First-principles data

1. 2H-Se2W, substitutional Ag impurity at the W site (Ag_W): DD-RSH-CAM (remark: less sure for a partly filled d or f shell; a lower state may be missing) (0/+) level relative to the valence band maximum 0.26 eV, (0/+) level's depth below the conduction band minimum 1.24 eV, (-/0) level relative to the valence band maximum 0.60 eV, (-/0) level's depth below the conduction band minimum 0.91 eV, (2-/-) level relative to the valence band maximum 1.15 eV, (2-/-) level's depth below the conduction band minimum 0.36 eV
2. hydroxylated α-cristobalite SiO2(101) (4.9 OH/nm², single silanols), etch step (*O)TiF3 + HF(g) + H2O(g) → *OH + H2O(g) + TiF4(g) (HF breaking the last Ti-O back bond, with H2O as the proton's relay; once the site has reacted with 2 HF; Ti in place of the reacting Si atom; the site also has a dative bond to *OH), in-plane cell area of 1.63 nm²: r2SCAN+rVV10 energy of the highest occupied state of the initial slab, referenced to vacuum -8.22 eV, slab LUMO energy vs. vacuum before the reaction step -3.83 eV, slab HOMO energy vs. vacuum after reaction, with any gas-phase product removed -7.98 eV, lowest unoccupied orbital energy ε_LUMO of the slab relative to E_vac (post-step, any volatile product removed) -1.54 eV
3. self-diffusion of Au along the fcc Au Σ5 (310)[001] symmetric tilt grain boundary: RPBE (remark: the same calculation in r2SCAN missed its lab check; may depend on the cell's width) diffusion activation energy along [1-30], including any defect formation 0.43 eV, minimum activation energy over directions, referenced to bulk diffusion -0.44 eV
4. SiMe2Cl2 adsorbed on hydroxylated monoclinic ZrO2(-111), with 4.5 bridging OH per nm², coverage 0.75 per nm², intact: r2SCAN+rVV10 (remark: partly dissociated, with a bond stretched by over 18%; at best metastable, as a reacted form is lower in r2SCAN+rVV10; a bond of the surface opens) E_def(surface) 1.97 eV, ΔE_def of the adsorbate 3.75 eV, adsorbate-slab interaction energy, excluding deformation energies -6.66 eV, nonlocal correlation contribution to the adsorption energy (dispersion) -0.53 eV
5. oxygen interstitial defect in amorphous In-Ga-Zn oxide of metal composition In:Ga:Zn = 2:1:2, at a site where it rests at charge 0 as a peroxide ion, with O bonded to Ga at 2.12 Å, In at 2.23 Å, and O bonded to Ga at 1.94 Å, Zn at 1.97 Å, Fermi level at the conduction band minimum, against ½O2: HISS (remark: a learned potential made the glass; not checked against measurements, and a related check on crystals missed; one site in one model) E^f (q = 0) 1.06 eV, E^f (q = -2) -1.08 eV
6. gaseous WCl5(NCMe)⁻, anion of: (acetonitrile)pentachlorotungsten: ωB97M-V//ωB97X-D3(BJ) ground-state spin multiplicity (2S + 1) 3
7. aqueous conversion of [W(OH)3(H2O)3]⁺ (distorted octahedral, triplet) to [WO(OH)(H2O)4]⁺ (octahedral, singlet), any H2O consumed or released counted as liquid water: ωB97M-V/SMD//B3LYP-D4 with no outer waters (remark: not checked against measurements) standard Gibbs free energy change at 25 °C 25.6 kJ mol⁻¹
8. 4H-SiC (P63mc), Ni on Si's site, 4H polytype, charge -2, spin 1, on the hexagonal site of Si, about C3v symmetry, nucleus: C with 4 Si at 1.87 to 1.91 Å, 4.74 Å from the atom with the most spin, mean of 3 alike: r2SCAN on HSE06 geometries atomic spin population (Voronoi partitioning) 0.003 electrons
9. L12 Ir3Ta, monocrystalline, zero surface specularity, mean over crystallographic orientations: PBEsol + a Boltzmann size-effect model (remark: not checked against measurements; its bulk resistivity comes from a calculation that missed its lab check) ρ_film (5 nm, 295 K) 19.9 μΩ cm, ρ_film (10 nm, 295 K) 14.3 μΩ cm, ρ_film (20 nm, 295 K) 11.2 μΩ cm, ρ_film (50 nm, 295 K) 9.15 μΩ cm
10. bare m-HfO2(-111) surface, surface Hf atom (bonded to 5 O, and to F of the adsorbate; 1.1 Å below the adsorbate-free surface's top heavy atom) beside reacted F2 (split into 2 × F (on Hf)), at a coverage of 0.76/nm²: PBEsol ΔSCF on r2SCAN+rVV10 geometries (remark: its lab check passed, but had no case like this; its calibration, in a metal, may not carry over; other products may be lower; less sure for a transition metal in a compound) Hf 4f7/2 binding energy (referenced to the vacuum level of the adsorbate-free surface, calibrated to one measured line) 21.45 eV
11. CaF2-type CoSi2, substitutional Al impurity at the Co site (Al_Co): GGA-PBEsol (remark: not checked against measurements) V_rel 10.6 Å³, slope of the defect formation energy versus biaxial strain in the (001) plane (tensile positive) -101 meV/%, dE_f/dε (uniaxial stress ∥ [100], tensile ε > 0) -31 meV/%
12. wurtzite ZnO with Sc on 4.17% of the cation sites and compensating vacancies on 2.08% of the cation sites, stress-free, one quasi-random Zn45Sc2O48 cell, single domain: LDA (remark: not checked against measurements; functionals disagree widely) piezoelectric modulus e33 2.69 C/m²
13. the gas-phase dissociative ionization e⁻ + Cu(CNMe) → Cu⁺ + CNMe + 2 e⁻, CNMe: methyl isocyanide: B2GP-PLYP-D3(BJ)//ωB97X-D3(BJ) (remark: not checked against measurements) minimum energy thermochemically required for the reaction at 0 K 8.61 eV
14. polar Pca2₁ Hf0.5Zr0.5O2 containing Nd on 12.5% of cation sites together with compensating O-site vacancies on 3.12% of O sites, cell relaxed to zero stress, single Hf14Zr14Nd4O62 SQS, lowest-energy polarization inversion path found with no imposed uniformity, 32 f.u.: r2SCAN+rVV10 (remark: not checked against measurements) ferroelectric switching energy barrier 62.6 meV per formula unit
15. gas-phase protolysis Ir(acac)(CO)2 + HCOOH → Ir(HCOO)(CO)2 + Hacac, Hacac: acetylacetone (enol), acac: acetylacetonate: transition-state theory with Eckart tunneling on ωB97M-V//ωB97X-D3(BJ) (remark: this method missed its lab check on rates; a lower saddle may exist) decadic logarithm of the reaction rate constant in cm³ per molecule per second at 100 °C in the high-pressure limit -18.9, decadic logarithm of the reaction rate constant in cm³ per molecule per second at 200 °C in the high-pressure limit -18.0, decadic logarithm of the reaction rate constant in cm³ per molecule per second at 300 °C in the high-pressure limit -17.3, decadic logarithm of the reaction rate constant in cm³ per molecule per second at 400 °C in the high-pressure limit -16.9
16. gas-phase dissociative electron attachment e⁻ + HfMeCl2 → HfCl2 + CH3⁻: r2SCAN-D4//ωB97X-D3(BJ) (remark: not checked against measurements) minimum energy thermochemically required for the reaction at 0 K 3.32 eV
17. nitrogen incorporated in place of oxygen in the amorphous Ga2O3 network, O site originally coordinated by three Ga atoms at 1.81, 1.89 and 1.90 Å: HISS (remark: a learned potential made the glass; not checked against measurements, and a related check on crystals missed; one site in one model) (-/+) level's depth below the conduction band minimum 1.85 eV, (-/+) level relative to the valence band maximum 2.88 eV
18. primitive tetragonal B4Rh4Y: r²SCAN cell parameter a 5.309 Å, c-axis lattice parameter 7.415 Å [experiment: a = 5.308, c = 7.403 Å (diffraction)]
19. adsorbed CH3 on Al3Sc(111) (mixed Al/Sc termination, Al precoverage 13.8 nm⁻²), A = 1.16 nm²: optB88-vdW//rev-vdW-DF2 (remark: the same calculation in rev-vdW-DF2 missed its lab check on clean surfaces) adsorption energy, with more negative values meaning stronger binding -2.05 eV, adsorption energy difference from the bare surface (positive if weaker) 0.10 eV
20. *HCHO → *HCO + *H over Rh(111): optB88-vdW//rev-vdW-DF2 (remark: not checked against measurements) reaction energy at infinite separation of the adsorbed species -0.43 eV
21. gaseous Ni(CO)2(OH2)⁺, doublet, cation of: aquadicarbonylnickel: ωB97X-D3(BJ) Ni Hirshfeld charge 0.28 e, algebraically smallest Hirshfeld charge of an individual carbon monoxide ligand 0.20 e, highest Hirshfeld charge on any carbonyl ligand 0.21 e, Hirshfeld charge on the aqua ligand 0.31 e, unpaired spin population on nickel from Hirshfeld analysis 0.92, min. Hirshfeld spin pop., single carbonyl ligand 0.02
22. freestanding (0001)-oriented film of wurtzite GaN (P63mc, 2 cation layers thick), 2×2 supercell, 3 OH⁻ adsorbed on the positive surface and as many H⁺ on the negative surface per 35 Å² cell: r2SCAN+rVV10 (remark: not checked against measurements; rough, as the bare film leaves this phase) H2O uptake energy of the bare film, normalised to the number of charge pairs placed on its faces (negative if favourable) -1.877 eV
23. Pca2₁ Hf0.5Zr0.5O2 with 6.25% Gd on cation sites and 3.12% F on anion sites, stress-free, single Hf15Zr15Gd2O62F2 special quasirandom structure, collective polarization reversal through the nonpolar tetragonal intermediate: GGA-PBEsol (remark: not checked against measurements) ferroelectric switching energy barrier 56.3 meV per formula unit, energy of the switched state relative to the initial state, with the dopant sites unchanged 12.6 meV per formula unit, half of the polarisation reversal 2P_s along the c-axis 50.5 μC/cm2
24. bare Ru(0001), reaction [C2H3O2]* + TiCl4 → Cl* + [C2H3O2]TiCl3* at a full inhibitor layer of acetic acid (bound by AcOH → C2H3O2* + ½ H2; 7.6 per nm²), 1.57 nm² cell, gas at 10 Pa: transition-state theory on optB88-vdW//r2SCAN+rVV10 (remark: not checked against measurements; with estimated vibrations) log10 of the reactive sticking probability at 250 °C -17.1